r2SCAN run on BLiO5U [P21/c], at 300 K finished: κL,a = 2.1 W/(m·K), b-direction phonon thermal conductivity kph = 3.0 W/(m·K), phonon thermal conductivity parallel to c = 4.6 W/(m·K)
HSE06 + SOC run on MgSe2Zn [P3m1], mobile holes (h⁺) finished: highest power factor normalised by the relaxation time at 300 K = 7.6 ×10¹⁰ W/(m K² s), highest power factor normalised by the relaxation time at 600 K = 21 ×10¹⁰ W/(m K² s), highest power factor normalised by the relaxation time at 900 K = 40 ×10¹⁰ W/(m K² s)
r2SCAN run on MgAl2GeN4 [I-42m] finished: √⟨u_c²⟩ of Mg at 298 K = 0.070 Å, rms thermal displacement of Mg atoms normal to the c axis at 298 K = 0.064 Å, √⟨u_c²⟩ of Al at 298 K = 0.059 Å, rms thermal displacement of Al atoms normal to the c axis at 298 K = 0.057 Å, √⟨u_c²⟩ of Ge at 298 K = 0.053 Å, rms thermal displacement of Ge atoms normal to the c axis at 298 K = 0.053 Å
r²SCAN+rVV10 run on RbMgP [P4/nmm], at 600 K finished: a-axis κph within one 100 nm crystallite = 2.0 W/(m·K), κL along b in a single 100 nm grain = 2.0 W/(m·K), lattice contribution to the thermal conductivity along c within one grain of size 100 nm = 0.62 W/(m·K)
r²SCAN+rVV10 run on cinnabar-type HgSe [P3221] finished: computed min. direct gap = 1.08 eV, computed energy gap including spin-orbit interaction = 1.01 eV; vs experimental value: HgSe (F-43m): band gap 0.0 eV (zero-gap material)
r²SCAN + SOC run on Ag(C4H4N2)(NO2) [C2/c], electrons finished: thermopower S with 1e+18 carriers/cm³ at 900 K = -724 μV K⁻¹, thermopower S with 1e+19 carriers/cm³ at 900 K = -526 μV K⁻¹, thermopower S with 1e+20 carriers/cm³ at 900 K = -330 μV K⁻¹, thermopower S with 1e+21 carriers/cm³ at 900 K = -152 μV K⁻¹
r²SCAN+U run on CaNiP2O7 [P-1] finished: mean on-site interatomic force constant (IFC) for Ca = 122 N/m, mean on-site interatomic force constant (IFC) for Ni = 159 N/m, mean on-site interatomic force constant (IFC) for P = 1031 N/m, mean on-site interatomic force constant (IFC) for O = 365 N/m
r2SCAN run on Sr5Pt2Ag [I4/mcm], Pt 4f core level, reference: platinum, in space group 225 finished: binding energy below the Fermi energy = 71.29 eV, BE shift = 0.22 eV, initial-state contribution to the core-level shift = -0.62 eV, final-state relaxation component of ΔBE = 0.85 eV
r2SCAN run on Ga3SiCN3 [Pm], at 300 K finished: a-axis κph within one 100 nm crystallite = 23 W/(m·K), κL along b in a single 100 nm grain = 42 W/(m·K), lattice contribution to the thermal conductivity along c within one grain of size 100 nm = 25 W/(m·K)
r²SCAN+rVV10 run on Na2ZnBr4 [Pnma] finished: energy above the convex hull = 0.0 meV per atom, E_coh per atom = 2.87 eV per atom, mass per unit volume = 3.56 g/cm3
r²SCAN + SOC run on BiO4Y [C2/c], mobile holes (h⁺) (remark: The undoped crystal's own electrons and holes change the coefficient by 10 μV/K or more up to 10¹⁸ per cm³ at 900 K, and the second set's often at heavier doping and lower temperature too. Those values hang on the gap, and on giving electrons and holes the same relaxation time. r2SCAN usually makes a gap too narrow. HSE06 gives these bands a gap of 2.27 eV) finished: thermopower S with 1e+18 carriers/cm³ at 300 K = 665 μV K⁻¹, thermopower S with 1e+19 carriers/cm³ at 300 K = 467 μV K⁻¹, thermopower S with 1e+20 carriers/cm³ at 300 K = 275 μV K⁻¹, thermopower S with 1e+21 carriers/cm³ at 300 K = 121 μV K⁻¹
r2SCAN run on DyCuS2 [Pnma], at 300 K finished: a-axis κph within one 100 nm crystallite = 1.1 W/(m·K), κL along b in a single 100 nm grain = 1.9 W/(m·K), lattice contribution to the thermal conductivity along c within one grain of size 100 nm = 1.2 W/(m·K)
r²SCAN and r²SCAN+rVV10 run on defect chalcopyrite CdGa2Se4 [I-4] (remark: signs depend on the cell's orientation) finished: electronic contribution to the Pockels coefficient r41 = 3.07 pm/V, electronic contribution to the Pockels coefficient r63 = 3.09 pm/V, electronic contribution to the Pockels coefficient r13 = 0.66 pm/V, electronic contribution to the Pockels coefficient r51 = 0.65 pm/V
r²SCAN + SOC run on monoclinic HfO2 [P21/c], electrons finished: thermopower S with 1e+18 carriers/cm³ at 900 K = -739 μV K⁻¹, thermopower S with 1e+19 carriers/cm³ at 900 K = -540 μV K⁻¹, thermopower S with 1e+20 carriers/cm³ at 900 K = -344 μV K⁻¹, thermopower S with 1e+21 carriers/cm³ at 900 K = -164 μV K⁻¹
r2SCAN run on CuGeTi [Pnma] finished: root-mean-square displacement of titanium atoms along a at 298 K = 0.071 Å, root mean square displacement (RMSD) of Ti along the crystallographic b axis at 298 K = 0.075 Å, √⟨u_c²⟩ of Ti at 298 K = 0.076 Å, root-mean-square displacement of copper atoms along a at 298 K = 0.092 Å, root mean square displacement (RMSD) of Cu along the crystallographic b axis at 298 K = 0.084 Å, √⟨u_c²⟩ of Cu at 298 K = 0.077 Å
HSE06 + SOC run on Al2MgO4 spinel [Fd-3m], electrons in the conduction band finished: thermopower S with 1e+18 carriers/cm³ at 600 K = -462 μV K⁻¹, thermopower S with 1e+19 carriers/cm³ at 600 K = -267 μV K⁻¹, thermopower S with 1e+20 carriers/cm³ at 600 K = -102 μV K⁻¹
r2SCAN run on Ca2Hf3S8 [C2/m] finished: vibrational contribution to the free energy at 50 K = 37 meV per atom, vibrational contribution to the free energy at 100 K = 33 meV per atom, vibrational contribution to the free energy at 200 K = 17 meV per atom, vibrational contribution to the free energy at 298 K = -10 meV per atom, vibrational contribution to the free energy at 600 K = -134 meV per atom, vibrational contribution to the free energy at 1000 K = -358 meV per atom
r2SCAN run on gamma′-AlNi3 [Pm-3m] finished: pressure derivative of the highest mode frequency = 3.4 cm-1/GPa, Grüneisen parameter γi of the highest-wavenumber mode = 1.99, lowest Grüneisen parameter among modes from 50 cm-1 upward = 1.81, bulk modulus (K) = 202 GPa; vs experimental value: bulk modulus 174 GPa
r2SCAN run on Ag4LaMg2Y [R-3m] finished: ħω_ph at 50% of cumulative ρ(77 K) = 5.6 meV
r2SCAN run on Ag2CaF8Ti [P2/m] (remark: has imaginary modes) finished: wavenumber of the most imaginary phonon mode = -78 cm-1, max. phonon frequency = 667 cm-1, highest zone-center longitudinal optical phonon frequency = 667 cm-1
PBEsol + SOC run on BaPt5 [P6/mmm] finished: phonon cutoff energy = 27 meV
r²SCAN+rVV10 run on Cl6InNa3 [P-31c], at 300 K finished: a-axis κph within one 100 nm crystallite = 0.76 W/(m·K), κL along b in a single 100 nm grain = 0.76 W/(m·K), lattice contribution to the thermal conductivity along c within one grain of size 100 nm = 0.85 W/(m·K)
r²SCAN+rVV10 run on tetragonal BiClO finished: max. phonon frequency = 542 cm-1, highest zone-center longitudinal optical phonon frequency = 541 cm-1, first moment of the normalized phonon density of states = 215 cm-1, Debye temperature from the mean phonon frequency = 412 K, largest phonon band gap = 58 cm-1, ZPVE = 40.0 meV per atom; vs experimental value: Debye temperature 205 K (single crystal, calorimetric, relaxation calorimetry)
r²SCAN and r²SCAN+rVV10 run on CdTe [P6422] finished: static dielectric constant ε0 = 18; vs experimental value: CdTe (F-43m): static permittivity 10.36
r²SCAN+rVV10 run on Sr3TaP3O [Pnma] finished: root-mean-square displacement of Sr along one axis at 298 K = 0.099 Å, root-mean-square displacement of Ta along one axis at 298 K = 0.078 Å, root-mean-square displacement of P along one axis at 298 K = 0.099 Å, root-mean-square displacement of O along one axis at 298 K = 0.093 Å
r²SCAN+U run on CrO6Sr2W [P21/c] (remark: without LO-TO splitting) finished: ω_max(Γ) = 848 cm-1
r²SCAN and r²SCAN+rVV10 run on Li2Se3Sn [Cc] (remark: signs depend on the cell's orientation) finished: linear EO (Pockels) coefficient r51 = 0.84 pm/V, linear EO (Pockels) coefficient r23 = 0.59 pm/V, linear EO (Pockels) coefficient r31 = -0.46 pm/V, linear EO (Pockels) coefficient r62 = 0.36 pm/V
r2SCAN run on CuPt2S4 [P2/m] finished: root-mean-square displacement of sulfur atoms along a at 298 K = 0.076 Å, root mean square displacement (RMSD) of S along the crystallographic b axis at 298 K = 0.072 Å, √⟨u_c²⟩ of S at 298 K = 0.077 Å
r2SCAN run on BaPtSi [P213] (remark: without LO-TO splitting) finished: ω_max(Γ) = 354 cm-1
r²SCAN + SOC run on α-GeO8P2Sr, mobile holes (h⁺) finished: thermopower S with 1e+18 carriers/cm³ at 900 K = 787 μV K⁻¹, thermopower S with 1e+19 carriers/cm³ at 900 K = 588 μV K⁻¹, thermopower S with 1e+20 carriers/cm³ at 900 K = 391 μV K⁻¹, thermopower S with 1e+21 carriers/cm³ at 900 K = 198 μV K⁻¹
r²SCAN + SOC run on GaLaOS2 [Pbcm], mobile holes (h⁺) finished: highest power factor normalised by the relaxation time at 300 K = 11 ×10¹⁰ W/(m K² s), highest power factor normalised by the relaxation time at 600 K = 21 ×10¹⁰ W/(m K² s), highest power factor normalised by the relaxation time at 900 K = 28 ×10¹⁰ W/(m K² s)
r2SCAN run on Rb3Lu(PO4)2 [P-3m1] (remark: has imaginary modes; without LO-TO splitting) finished: ω_max(Γ) = 1146 cm-1